Calculated properties

* monoclinic hafnium oxide: DFT-PBE bulk modulus K 204 GPa; vs experiment: bulk modulus = 195 GPa (X-ray diffraction under pressure)
* tetragonal SnAl2HfO6 (P4/mmm): DFT-PBE bulk modulus K 195 GPa
* L21 Co2MnSi: MACE-MPA-0 (machine-learned potential) bulk modulus K 194 GPa
* monoclinic MgHg3S2Se2 (Cm): PET-OMAD-S (machine-learned potential) bulk modulus K 52 GPa